DFT results

Crystal & Symmetry & Case & experiment & Method & Remark & Result \\
\hline
MnFeNi4Ga2 & P4/mmm & - & - & GGA-PBEsol & - & GH 69.52 GPa; Hill Young's modulus EH 185.7 GPa; C11 250.1 GPa; C12 130.3 GPa; C13 176.1 GPa; C33 239.9 GPa \\
Co2SiGe & P2_1 & - & - & r²SCAN & - & GH 106.2 GPa; Hill Young's modulus EH 272.4 GPa; VRH Poisson's ratio 0.282; aggregate compressional wave velocity VP 6.588 km/s; polycrystalline transverse sound velocity 3.629 km/s; Debye temperature ΘD from the average sound velocity 537.4 K \\
Ca3Al2P4 & C2/c & - & - & r²SCAN & - & GH 39.75 GPa; Hill Young's modulus EH 98.41 GPa; VRH Poisson's ratio 0.238; aggregate compressional wave velocity VP 6.843 km/s; polycrystalline transverse sound velocity 4.013 km/s \\
SrC2-II & - & - & - & PET-OMat-S (machine-learned potential) & - & GH 10.53 GPa; Hill Young's modulus EH 29.26 GPa; VRH Poisson's ratio 0.389; aggregate compressional wave velocity VP 4.278 km/s; polycrystalline transverse sound velocity 1.822 km/s; Debye temperature ΘD from the average sound velocity 227.9 K \\
Hf2SnSiO8 & P2/m & - & - & MACE-MPA-0 (machine-learned potential) & - & GH 96.09 GPa; Hill Young's modulus EH 248.1 GPa; VRH Poisson's ratio 0.291; aggregate compressional wave velocity VP 6.534 km/s; polycrystalline transverse sound velocity 3.546 km/s; Debye temperature ΘD from the average sound velocity 522.8 K \\
KLaCl4 & P4/mmm & same cell size and shape as KLaBr4 & - & r²SCAN & - & GH 8.10 GPa; Hill Young's modulus EH 20.07 GPa; C11 36.18 GPa; C12 16.25 GPa; C13 0.36 GPa \\
ZrV2S4 & Cm & - & - & MACE-MPA-0 (machine-learned potential) & - & GH 46.27 GPa; Hill Young's modulus EH 114.8 GPa; VRH Poisson's ratio 0.240; aggregate compressional wave velocity VP 5.558 km/s; polycrystalline transverse sound velocity 3.251 km/s; Debye temperature ΘD from the average sound velocity 414.1 K \\
ScSCl & Pmmn & - & - & r²SCAN+D3(BJ) & - & GH 23.92 GPa; Hill Young's modulus EH 58.00 GPa; VRH Poisson's ratio 0.212 \\
Cs2SnBr4I2 & I4/mmm & same cell size and shape as Cs2SnCl4I2 & - & PET-MAD-S 1.6+D3(BJ) (machine-learned potential) & - & GH 7.63 GPa; Hill Young's modulus EH 20.60 GPa; C11 30.85 GPa; C12 14.01 GPa; C13 24.18 GPa; C33 29.88 GPa \\
TiV2Mo & Immm & - & - & MACE-MPA-0 (machine-learned potential) & - & GH 34.79 GPa; Hill Young's modulus EH 97.46 GPa; VRH Poisson's ratio 0.401; aggregate compressional wave velocity VP 5.543 km/s; polycrystalline transverse sound velocity 2.256 km/s; Debye temperature ΘD from the average sound velocity 308.9 K \\
Mo3AlC2 MAX phase & - & - & - & PET-OMat-S (machine-learned potential) & - & GH 104.3 GPa; Hill Young's modulus EH 268.5 GPa; C11 325.9 GPa; C12 116.2 GPa; C13 167.7 GPa; C33 346.0 GPa \\
Nb6MnMg & Pm-3 & same cell size and shape as Nb6MnAl & - & r²SCAN & - & GH 54.85 GPa; Hill Young's modulus EH 149.7 GPa; C11 333.1 GPa; C12 109.7 GPa; C44 32.59 GPa; VRH Poisson's ratio 0.364 \\
CsYbS2 & P63/mmc & - & - & GGA-PBEsol & 4f levels left out & GH 28.98 GPa; Hill Young's modulus EH 72.43 GPa; C11 85.56 GPa; C12 28.52 GPa; C13 27.06 GPa \\
MnNbZn6 & P4/mmm & - & - & SevenNet-l3i5 (machine-learned potential) & - & GH 31.27 GPa; Hill Young's modulus EH 85.36 GPa; C11 128.8 GPa; C12 105.5 GPa; C13 90.24 GPa; C33 122.5 GPa \\
La3Ni2S6 & I4/mmm & - & - & PET-MAD-S 1.6 (machine-learned potential) & - & GH 29.54 GPa; Hill Young's modulus EH 78.29 GPa; C11 117.8 GPa; C12 73.45 GPa; C13 40.55 GPa; C33 128.4 GPa \\
CaScSb2 & I4/mmm & - & - & PET-OMAD-S (machine-learned potential) & - & GH 25.29 GPa; Hill Young's modulus EH 62.62 GPa; C11 72.86 GPa; C12 30.77 GPa; C13 23.03 GPa; C33 61.63 GPa \\
BaAg2TiTeS2Se & P1 & - & - & SevenNet-l3i5 (machine-learned potential) & - & GH 6.93 GPa; Hill Young's modulus EH 18.62 GPa; VRH Poisson's ratio 0.343; aggregate compressional wave velocity VP 2.458 km/s; polycrystalline transverse sound velocity 1.201 km/s; Debye temperature ΘD from the average sound velocity 130.7 K \\
Fe10MnCo & P-1 & - & - & PET-OMat-S (machine-learned potential) & - & GH 83.17 GPa; Hill Young's modulus EH 211.4 GPa; VRH Poisson's ratio 0.271; aggregate compressional wave velocity VP 5.683 km/s; polycrystalline transverse sound velocity 3.186 km/s; Debye temperature ΘD from the average sound velocity 469.7 K \\
CdZrF6 & P-31c & - & - & SevenNet-l3i5 (machine-learned potential) & - & GH 16.56 GPa; Hill Young's modulus EH 35.33 GPa; C11 23.55 GPa; C12 0.72 GPa; C13 9.64 GPa; C33 49.63 GPa \\
Fe4IrPdSi2 & P-4m2 & - & - & PET-OMat-S (machine-learned potential) & - & GH 57.95 GPa; Hill Young's modulus EH 157.6 GPa; C11 284.4 GPa; C12 115.2 GPa; C13 165.2 GPa; C33 229.8 GPa \\
Ni3Bi2Te2 & C2/m & - & - & PET-OMat-S (machine-learned potential) & - & GH 30.21 GPa; Hill Young's modulus EH 79.84 GPa; VRH Poisson's ratio 0.321; aggregate compressional wave velocity VP 3.470 km/s; polycrystalline transverse sound velocity 1.780 km/s; Debye temperature ΘD from the average sound velocity 214.7 K \\
Li3VO4 & I4/mmm & - & - & PET-OMat-S (machine-learned potential) & - & GH 76.98 GPa; Hill Young's modulus EH 180.1 GPa; C11 275.8 GPa; C12 90.84 GPa; C13 53.55 GPa; C33 70.37 GPa \\
Nb5Al2C2N & R-3m & - & - & PET-OMat-S (machine-learned potential) & - & GH 105.9 GPa; Hill Young's modulus EH 266.2 GPa; C11 294.3 GPa; C12 90.84 GPa; C13 145.5 GPa; C33 302.2 GPa \\
CdZn3Se3Te & Ima2 & - & - & Stillinger-Weber (force field) & - & GH 30.63 GPa; Hill Young's modulus EH 79.68 GPa; highest phonon frequency at q = 0 for the cell used in the calculation 314.8 cm^-1; relative energy vs. R3m ordering 3.515 meV atom⁻¹; VRH Poisson's ratio 0.300; aggregate compressional wave velocity VP 4.419 km/s \\
CaMg2S3 & C2/m & - & - & PET-OMat-S (machine-learned potential) & - & GH 42.76 GPa; Hill Young's modulus EH 105.5 GPa; VRH Poisson's ratio 0.233; aggregate compressional wave velocity VP 6.869 km/s; polycrystalline transverse sound velocity 4.052 km/s; Debye temperature ΘD from the average sound velocity 495.4 K \\
Zn4O3Se & I-42m & same cell size and shape as Zn4O3S & - & GGA-PBEsol & - & GH 31.08 GPa; Hill Young's modulus EH 86.75 GPa; C11 165.3 GPa; C12 128.9 GPa; C13 127.3 GPa \\
ScWN3 & C2/m & - & - & MACE-MPA-0 (machine-learned potential) & doubtful: it relaxed to a cell whose proportions differ from the given one's by over 8% & GH 57.94 GPa; Hill Young's modulus EH 151.7 GPa; VRH Poisson's ratio 0.309; aggregate compressional wave velocity VP 5.565 km/s; polycrystalline transverse sound velocity 2.925 km/s; Debye temperature ΘD from the average sound velocity 411.2 K \\
Sn2TeO5 & P-42_1c & - & - & SevenNet-0 (machine-learned potential) & - & GH 11.12 GPa; Hill Young's modulus EH 26.40 GPa; C11 21.06 GPa; C12 8.29 GPa; C13 7.26 GPa; C33 44.11 GPa \\
Ti3HfCN3 & P4/mmm & - & - & GFN1-xTB (tight binding) & - & GH 116.6 GPa; Hill Young's modulus EH 297.8 GPa; C11 426.5 GPa; C12 142.9 GPa; C13 120.1 GPa; C33 388.0 GPa \\
cassiterite (SnO2) & - & - & shear modulus = 101.8 GPa (cassiterite (rutile structure), 298 K, isotropic average), Young's modulus = 263 GPa (298 K), Poisson's ratio = 0.29 (single crystal, Voigt-Reuss-Hill average of ultrasonic elastic constants), longitudinal speed of sound = 7.05 km/s & SG4 & - & GH 87.45 GPa; Hill Young's modulus EH 227.3 GPa; E − E(Pbca) -55.34 meV atom⁻¹; VRH Poisson's ratio 0.300; aggregate compressional wave velocity VP 6.691 km/s \\
PtNi3Cu2 & P-3m1 & - & - & EAM (force field) & - & GH 70.58 GPa; Hill Young's modulus EH 187.8 GPa; C11 305.7 GPa; C12 139.9 GPa; C13 113.1 GPa; C33 313.9 GPa \\
BeMnSe2 & I-42d & - & - & SevenNet-0 (machine-learned potential) & - & GH 23.54 GPa; Hill Young's modulus EH 62.11 GPa; VRH Poisson's ratio 0.319; aggregate compressional wave velocity VP 4.477 km/s; polycrystalline transverse sound velocity 2.308 km/s; Debye temperature ΘD from the average sound velocity 279.6 K \\